Simulation summary

| Crystal | Space group | Case | Functional | Remark | Result | experiment |
|---|---|---|---|---|---|---|
| Ca2CuO3 | Immm | +0.5% uniaxial strain along [001] | DFT (PBEsol) | - | electronic density of states near the Fermi level (within about 0.2 eV) 0.118 states/eV per atom; strain energy E_s 0.196 meV per atom; longitudinal stress in uniaxial tension (+) or compression (−) 1.071 GPa | - |
| 2H-SiC | P63mc | -0.75% biaxial strain in the (11-20) plane | HSE06+BSE | - | refractive index at 589 nm including excitonic effects 2.723 | unstrained SiC (2H, P63mc): refractive index 2.6686 (at 500 nm) |
| rock-salt HfN | Fm-3m | +1.6% uniaxial strain along [111], other dimensions held | DFT (PBEsol) | - | resistivity ρ at 300 K 12.0 μΩ-cm | unstrained HfN (rock-salt, Fm-3m): resistivity 33 μΩ cm (bulk, approximate) |
| CdMnP | P4/nmm, tetragonal | - | MACE-MPA-0 (machine-learned potential) | doubtful: it relaxed to a cell whose proportions differ from the given one's by over 8% | shear modulus (VRH average) 17.60 GPa; Young's modulus E in the Hill approximation 48.94 GPa; C11 131.3 GPa; C12 68.37 GPa; C13 59.94 GPa; C33 72.41 GPa | - |
| Si6CSn2Ge3 | C2 | - | DFT (r2SCAN) | without LO-TO splitting | top zone-centre optical mode 646 cm^-1 | - |
| VWCu2 | Cmmm, orthorhombic | in the unit cell of VWIr2 | rMS-RPBEl | - | electronic density of states near the Fermi level (within about 0.2 eV) 1.047 states/eV per atom; average band velocity magnitude at E_F 2.780 10⁵ m/s | - |
| CaSrF2 | R-3m | - | DFT (PBEsol) | - | ΔH_f -2.80 eV atom⁻¹ | - |
| HfW3C2As2 | P3m1, trigonal | in the unit cell of HfTa3C2As2 | vdW-DF3-opt1 | - | electronic density of states near the Fermi level (within about 0.2 eV) 0.505 states/eV per atom | - |
| VMn2 | I4/mmm, tetragonal | - | MS-B86bl | - | volume 11.3 Å³ per atom | - |
| Ca4Co2NiPtN4 | Fmmm, orthorhombic | - | DFT (r2SCAN) | - | average distance d_avg from Pt to the 2 nearest atoms 1.923 Å | - |
| ScGaAlN3 | I4mm | at 16 GPa | PBEsol on HSE06 bands+SOC | - | isotropically averaged electron mobility μ_e at room temperature 382.2 cm² V⁻¹ s⁻¹; ab-plane electron mobility μ_e at room temperature 572.2 cm² V⁻¹ s⁻¹; c-axis electron mobility at room temperature 2.260 cm² V⁻¹ s⁻¹; p-type carrier mobility at room temperature (orientational average) 278.1 cm² V⁻¹ s⁻¹; hole mobility within the (001) plane at room temperature 355.4 cm² V⁻¹ s⁻¹; c-axis μ_p at room temperature 123.6 cm² V⁻¹ s⁻¹ | - |
| RbBr2 | I4/mmm | - | PET-OMAD-S (machine-learned potential) | - | ΔH_f -1.33 eV atom⁻¹ | - |
| InAl3As2Sb2 | R3m, rhombohedral | under an applied pressure of 3 GPa | PET-OMAD-S (machine-learned potential) | - | min. optical phonon freq. at Γ (imag. as negative) 35.89 cm^-1 | - |
| β-Ti3Au | Pm-3n | - | DFT (PBEsol) | - | electronic density of states near the Fermi level (within about 0.2 eV) 0.938 states/eV per atom | - |
| Ti2NiAu | P4mm, tetragonal | - | DFT (r2SCAN) | - | volume 15.1 Å³ per atom | - |
| AgRhGeS4 | Imma, orthorhombic | - | DFT (PBEsol) | without LO-TO splitting | top zone-centre optical mode 410 cm^-1 | - |
| Sr2NaO2Br | R-3m | - | DFT (PBEsol) | - | volume 23.1 Å³ per atom | - |
| Na2AgNbO4 | I-42m | - | DFT (PBEsol) | - | directionally averaged hole effective mass (harmonic mean) 2.138 m_0; shear modulus (VRH average) 14.28 GPa; Young's modulus E in the Hill approximation 39.49 GPa; C11 66.52 GPa; C12 54.42 GPa | - |
| Ga2Al2BP5 | R3m, rhombohedral | biaxially strained by +1.5% in the (10-10) plane, cell otherwise fixed | DFT (r2SCAN) | doubtful | ε_∞ (isotropic average) 8.803; static refractive index n(0) averaged over directions 2.967 | - |
| MgZn2O3 | P-3m1, trigonal | - | DFT (r2SCAN) | - | unit-cell edge length a 3.008 Å; lattice constant c 7.350 Å; mass per unit volume 5.853 g cm⁻³; ⟨d_NN⟩ 2.117 Å | - |
| SC16 gallium arsenide | - | under biaxial strain of +2.25% in the (111) plane | DFT (r2SCAN) | doubtful: differences from other cells or methods may come from unequal k-meshes, smearings or other settings; without LO-TO splitting | top zone-centre optical mode 252 cm^-1 | unstrained GaAs (F-43m): highest zone-centre phonon 267.5 cm⁻¹ (zone-centre TO phonon) |
| CuSc2O | R3m | +1.5% biaxial strain in the (0001) plane | DFT (PBEsol) | - | volume 14.4 Å³ per atom | - |
| SrMgO4 | C2 | - | DFT (r2SCAN) | - | CBM effective mass 1.47 m_0 | - |
| MgSnO3 (magnesium metastannate) | C2/m, monoclinic | - | PET-MAD-S 1.6 (machine-learned potential) | - | volume 11.8 Å³ per atom | - |